Task: estimate the DFT-PBE result for InN (indium nitride) (biaxial ε_∥ = +0.5%, (0001) plane).
Answer: energy relative to the unstrained cell 0.466 meV/atom and mean in-plane stress, positive in tension 1.179 GPa

Q: What does HSE06+SOC give for InAlPAs (space group Pmm2)?
A: The theoretical band gap is 1.76 eV.

Task: estimate the DFT (LDA) result for ordered Sn0.25Ge0.75Se (space group Pm, monoclinic) (-3.6% uniaxial deformation along [010]).
Answer: hole mass (harmonic mean over directions) 0.329 m_e

Q: What does PET-OMat-S (machine-learned potential) give for PtNi3Ge4 (space group Pm, monoclinic) (biaxial ε_∥ = +0.5%, (100) plane)?
A: The volume is 14.6 Å³ per atom.

Task: estimate the HSE06@PBE result for ordered Ga0.75Al0.25Sb (space group Amm2, orthorhombic) (under 1.5 GPa).
Answer: theoretical band gap 1.00 eV

Task: estimate the DFT (r2SCAN) result for Zr2HfO6 (space group I4/mmm, tetragonal) (at the lattice parameters of Zr2TiO6).
Answer: mean distance to the nearest neighbour 2.163 Å and mean distance from the Hf site to its 8 nearest neighbours 2.158 Å

Task: estimate the MACE-MPA-0 (machine-learned potential) result for KScNb2O6 (space group P4/mmm, tetragonal) (under 20 GPa).
Answer: volume 11.9 Å³ per atom

Task: estimate the PET-OMat-S (machine-learned potential) result for NiO (space group R-3m) (+2% uniaxial strain along [11-20]).
Answer: volume 9.5 Å³ per atom
As measured, unstrained NiO (Fm-3m) has a volume of 9.12 Å³/atom (diffraction).

Task: estimate the DFT (r2SCAN) result for MgGeN2 (magnesium germanium nitride) (space group R3m, rhombohedral) (remark: doubtful).
Answer: hole mass (harmonic mean over directions) 0.538 m_e

Task: estimate the HSE06@PBE result for a 2D slab of SnGeBi4Te8 (both in-plane lattice constants changed by +3.6%).
Answer: theoretical smallest direct gap 1.170 eV

Q: What does AM05 give for SiC (silicon carbide) (space group P6_3mc, hexagonal) (biaxial ε_∥ = +1%, (0001) plane)?
A: The theoretical band gap is 1.80 eV.
Experiment gives unstrained SiC (6H, P63mc) a band gap of 3.0 eV (UV-Vis-NIR transmission).

Q: What does DFT (r2SCAN) give for TiPb2O6 (space group C222, orthorhombic)?
A: The volume is 23.7 Å³ per atom.